Computed values

Formula, Symmetry, System, measured, Method, Remark, Result
MgCdZn2O4, P2/m, -, -, PBEsol, -, energy of mixing from MgZnO2 and CdZnO2 in the R-3m structure 42.94 meV/atom
(110) α-Sn surface, No. 227, "slab thickness 4.7 Å, H-passivated", -, PBEsol+D3(BJ), -, electron affinity 3.52 eV
trigonal HfSeTe, No. 156, "neutral Te vacancy defect, 27-atom supercell", -, PBE+D3(BJ), -, density of states within about 0.4 eV of the Fermi level 0.337 states/eV per atom
trigonal Ge₇Si₅, No. 156, "B at the Si position (site 4 of 5), on 1 of 15 sublattice sites", -, r2SCAN, -, substitution energy 0.93 eV
monoclinic copper niobium oxide (CuNbO₃), No. 12, "(100) face, 5.1 Å thick film", "bulk CuNbO3 (Pc): band gap = 1.57 eV (powder, diffuse reflectance)", PBE, -, calculated smallest direct gap 1.875 eV
hexagonal Al₄P₂S₃, No. 187, -, -, PBE+D3, -, volume 18.6 Å³/atom
Zr2CN, R-3m, "(11-20) surface, 9.8 Å film", -, optB88-vdW, doubtful: it includes the strain energy of another functional's geometry, surface energy 3.24 J/m2
PdTa2S3Se3, Cm, -, -, r2SCAN+D3(BJ), -, lattice constant a 12.28 Å; lattice constant b 3.311 Å; lattice constant c 10.09 Å
Li4PbSe2I2, P4/mmm, -, -, PBE, -, lattice constant a 4.720 Å; lattice constant c 11.49 Å
(0001) rhombohedral Li-Sn compound Li₅Sn₂ surface, No. 166, 19.8 Å thick film, -, LDA, -, calculated band gap 0.00 eV
tetragonal calcium molybdenum oxide (CaMoO₄), No. 88, "(001) face, 11.1 Å thick film", -, r2SCAN, -, ionization energy 7.73 eV
(110) tetragonal Nb-Ru-Al compound NbRu₂Al surface, No. 123, 8.7 Å thick film, -, PBE, -, work function 4.55 eV
ZrTiO4, Pmn21, "(100) surface, 7.8 Å film", -, optB88-vdW, doubtful: it includes the strain energy of another functional's geometry, surface energy 0.56 J/m2
orthorhombic ordered NiGe₀.₅Si₀.₅, No. 26, -, -, PBE, doubtful: it includes the strain energy of another functional's geometry, formation energy -0.30 eV/atom
orthorhombic Bi₂SeS₂, No. 62, -, -, PBEsol, -, bulk modulus 38 GPa
monoclinic calcium titanium manganese oxide (Ca₂Ti₂MnO₈), No. 12, "(110) face, 15.6 Å thick film", -, optB88-vdW, doubtful: it includes the strain energy of another functional's geometry, surface energy 1.15 J/m2
Pr2Co2I, P63/mmc, -, -, PBE, -, volume 24.6 Å³/atom
ZrO2, Pca21, "(100) surface, 10.5 Å film", "ZrO2 (monoclinic, P21/c): mean surface energy = 2.9 J/m² (surface enthalpy, hydrated surface, averaged over facets, calorimetry on nanoparticles)", SevenNet-l3i5 (machine-learned potential), -, surface energy 1.07 J/m2
In2Al2AsSb3, R3m, "Pb substituting for In (site 1 of 2), 1 in 8", -, LDA, -, density of states within about 0.4 eV of the Fermi level 0.120 states/eV per atom
monoclinic rubidium tin chloride (RbSnCl₃), No. 11, -, -, HSE06@PBE, -, calculated band gap 3.53 eV
(010) monoclinic LiSbSe₂ surface, No. 8, 5.7 Å thick film, -, PBE, -, ionization energy 5.06 eV
tetragonal magnesium zinc oxide (Mg₅ZnO₆), No. 115, -, -, PBE+D3(BJ), -, energy of mixing from MgO and ZnO in the Pm-3n structure -3.538 meV/atom
orthorhombic manganese zinc sulfide (Mn₂ZnS₃), No. 71, "(001) face, 5.3 Å thick film", -, PBEsol, not the ground state, net magnetic moment 1.53 μB/atom
orthorhombic TiSi₂O₆, No. 21, "neutral Si vacancy defect, 36-atom supercell, elemental reference states", -, vdW-DF-cx, doubtful: it includes the strain energy of another functional's geometry, formation energy 13.09 eV
orthorhombic ordered Mg₀.₅Zn₀.₅O, No. 26, "neutral Mg vacancy defect, 32-atom supercell", -, PBE, -, mean outward shift of the defect site's first shell of neighbours 0.254 Å; largest shift of a host atom 0.398 Å
layered LiCoO2, R-3m, -, "a = 2.814, c = 14.052 Å (α-NaFeO2 type), density = 5.1 g/cm³", PBEsol, -, lattice constant a 2.815 Å; lattice constant c 13.82 Å; density 5.143 g/cm³; mean distance to the nearest neighbour 1.952 Å; shortest distance between two atoms 1.908 Å
orthorhombic Sb₂S₃, No. 62, "2D slab, 1L", -, SevenNet-l3i5+D3(BJ) (machine-learned potential), -, formation energy -0.25 eV/atom
InNb₂C MAX phase, -, "Cd at the In position, 25% Cd-doped", -, PBEsol, -, density of states within about 0.4 eV of the Fermi level 0.411 states/eV per atom
rhombohedral NiClI, No. 160, "2D slab, 1L", -, LDA, -, largest spin moment on one atom 1.165 μB
monoclinic cadmium tin oxide (CdSnO₃), No. 12, "(001) face, 7.0 Å thick film", -, PBEsol, -, ionization energy 7.71 eV
tetragonal Ge₂CO₂, No. 119, "2D slab, 1L", -, LDA, -, hole mass (harmonic mean over directions) 0.652 m_e
wurtzite ZnO, P63mc, "(10-10) surface, 11.4 Å film", -, MACE-MPA-0 (machine-learned potential), -, surface energy 0.89 J/m2